Calculated properties

| compound | symmetry | case | expt. | theory | remark | V/N [Å³/atom] |
|---|---|---|---|---|---|---|
| HfVGa | Imma | - | - | HISS | - | 16.4 |
| orthorhombic Al2NbRh4Ti | Pmm2, no. 25 | - | - | DFT-PBEsol | - | 14.4 |
| orthorhombic LaNi2OP | Cmcm, no. 63 | - | - | DFT-r2SCAN | - | 13.7 |
| tetragonal MgSe | P42/mnm, no. 136 | - | - | r2SCAN+D3(BJ) | doubtful: the cell's symmetry or starting geometry may have kept it from a lower structure | 26.9 |
| tetragonal AuFeNi | I4mm, no. 107 | - | - | DFT-r2SCAN | - | 13.5 |
| In2GaAs2Sb | P3m1 | -1.6% uniaxial strain along [0001] | - | DFT-r2SCAN | - | 28.5 |
| cubic N4ScTi3 | Pm-3m, no. 221 | - | - | DFT-HSE06 | - | 9.7 |
| monoclinic IrPt5 | C2/m, no. 12 | - | - | DFT-PBEsol | - | 14.9 |
| Al5N2PAs2 | R3m | - | - | PET-OMat-S (machine-learned potential) | - | 17.3 |
| orthorhombic B4InZr3 | Pmmm, no. 47 | - | - | DFT-HSE06 | - | 13.0 |
| bcc Au | - | - | Au (Fm-3m): volume = 16.96 Å³/atom (diffraction) | DFT (LDA) | - | 16.6 |
| triclinic As3CdMgPPbSi | P1, no. 1 | - | - | DFT-r2SCAN | - | 25.8 |
| ZrPt2S2Te4 | P3m1 | at 1.5 GPa | - | optB88-vdW | - | 24.2 |
| Sr4MgZnAl2In4 | P1 | - | - | DFT-PBEsol | - | 27.0 |
| tetragonal Hf2RhZr | P4/mmm, no. 123 | uniaxially strained by +0.8% along [110] | - | r2SCAN+SOC | - | 19.8 |
| trigonal Hf2N3Sc | P-3m1, no. 164 | - | - | PET-MAD-S 1.6 (machine-learned potential) | - | 11.5 |